Within PBEsol, CaZn2P2 (space group P-3m1) is found to have a volume of 18.5 Å³/atom. In the lab, CaZn2P2 (P-3m1) shows a volume of 19.31 Å³/atom (diffraction).
Nb3Al5 (space group P4/mmm) was studied in PBEsol, where its volume equals 16.1 Å³/atom.
rock-salt PbSe (space group Fm-3m, no. 225) was studied in PBEsol, where its volume equals 28.3 Å³/atom. As measured, it has a volume of 28.71 Å³/atom (diffraction).
Within PET-OMAD-S (machine-learned potential), lonsdaleite-type Sn is found to have a volume of 34.8 Å³/atom. As measured, Sn (I41/amd) has a volume of 27.06 Å³/atom (298 K, diffraction).
TaWCo6 (space group P-6m2, no. 187) was studied in WC, where its volume equals 11.4 Å³/atom.
LuNi2Ga2 (space group I4/mmm) was studied in PET-OMat-S (machine-learned potential), where its volume equals 15.9 Å³/atom.
zinc-blende CdTe (space group F-43m) (+1% biaxial strain in the (001) plane) was studied in LDA, where its volume equals 33.1 Å³/atom. Experimentally, unstrained CdTe (F-43m) has a volume of 34.01 Å³/atom (diffraction).
Within LDA, Ca2AsBr (space group R-3m, no. 166) is found to have a volume of 26.1 Å³/atom.
Within MS2, half-Heusler TiNiSn (at a pressure of 7.5 GPa) is found to have a volume of 16.1 Å³/atom. Experimentally, TiNiSn (F-43m) at ambient pressure has a volume of 17.47 Å³/atom (diffraction).
β-PbO2 (space group P42/mnm) was studied in PBEsol, where its volume equals 14.2 Å³/atom. Experimentally, it has a volume of 13.88 Å³/atom (diffraction).
wurtzite ZnS (space group P63mc, no. 186) (-1% biaxial strain parallel to (11-20)) was studied in PET-OMat-S+D3(BJ) (machine-learned potential), where its volume equals 19.3 Å³/atom. Experimentally, unstrained ZnS (P63mc) has a volume of 19.81 Å³/atom (diffraction).
Within PBEsol, IrNi (space group P-3m1, no. 164) is found to have a volume of 12.5 Å³/atom.
Within PET-OMAD-S (machine-learned potential), face-centered cubic Pb (at a pressure of 2 GPa) is found to have a volume of 28.7 Å³/atom. When Pb (Fm-3m) at ambient pressure is measured, the volume is 30.33 Å³/atom (diffraction).
MoAl5 (space group P6322, no. 182) was studied in LDA, where its volume equals 14.8 Å³/atom. Measurements on it find a volume of 15.43 Å³/atom (diffraction).
Within r2SCAN, hexagonal NbB2 (at a pressure of 2 GPa) is found to have a volume of 9.2 Å³/atom.
W3Ni (space group Pm-3m, no. 221) was studied in PET-OMat-S (machine-learned potential), where its volume equals 14.9 Å³/atom.
Within PET-OMat-S+D3(BJ) (machine-learned potential), SiSn (space group P-6m2) (-2.4% biaxial strain in the (0001) plane) is found to have a volume of 26.0 Å³/atom.
Within GFN1-xTB (tight binding), tetragonal PtS (remark: doubtful: it relaxed to a cell whose proportions differ from the given one's by over 8%) is found to have a volume of 18.6 Å³/atom. In experiments on it, the volume is 18.36 Å³/atom (diffraction).
Within rSCAN, cubic Rb2S is found to have a volume of 39.0 Å³/atom. Measurements on it find a volume of 37.31 Å³/atom (diffraction).
Within EAM (force field), AgCuAl2 (space group P3m1, no. 156) (remark: doubtful: it relaxed to a cell whose proportions differ from the given one's by over 8%) is found to have a volume of 15.7 Å³/atom.
InTe (space group Fm-3m, no. 225) was studied in PBEsol, where its volume equals 29.2 Å³/atom. In experiments on it, the volume is 29.22 Å³/atom (diffraction).
cassiterite (SnO2) (at a pressure of 4 GPa) was studied in PBEsol, where its volume equals 12.0 Å³/atom. In experiments on SnO2 (P42/mnm) at ambient pressure, the volume is 11.97 Å³/atom (diffraction).
Within PBEsol, ZrNbC2 (space group P4/mmm, no. 123) is found to have a volume of 11.8 Å³/atom.
L12 LuPt3 (space group Pm-3m) was studied in PBE, where its volume equals 17.1 Å³/atom. In the lab, it shows a volume of 16.33 Å³/atom (diffraction).
rock-salt SrTe (space group Fm-3m, no. 225) was studied in PET-OMat-S (machine-learned potential), where its volume equals 38.0 Å³/atom.
Within PBE, B2NAs (space group P-4m2) (+1.5% uniaxial strain along [110]) is found to have a volume of 9.8 Å³/atom.
ZnO (at a pressure of 12 GPa) was studied in PBE+D3, where its volume equals 11.4 Å³/atom. In experiments on ZnO (P63mc) at ambient pressure, the volume is 11.90 Å³/atom (293 K, diffraction).
Within SevenNet-0+D3(BJ) (machine-learned potential), MgO (-1.2% biaxial strain parallel to (111)) is found to have a volume of 9.1 Å³/atom. In experiments on unstrained MgO (Fm-3m), the volume is 9.35 Å³/atom (300 K, diffraction).
YLuPt2Sb2 (space group P-4m2) was studied in PBEsol, where its volume equals 22.8 Å³/atom.
Within PBE, NaBi (space group P4/mmm, no. 123) is found to have a volume of 29.0 Å³/atom.
rock-salt NbC was studied in AM05, where its volume equals 11.1 Å³/atom. Experiment gives it a volume of 11.16 Å³/atom (diffraction).
hawleyite (CdS) (at a pressure of 0.5 GPa) was studied in rSCAN, where its volume equals 25.0 Å³/atom. In the lab, CdS (F-43m) at ambient pressure shows a volume of 24.81 Å³/atom (diffraction).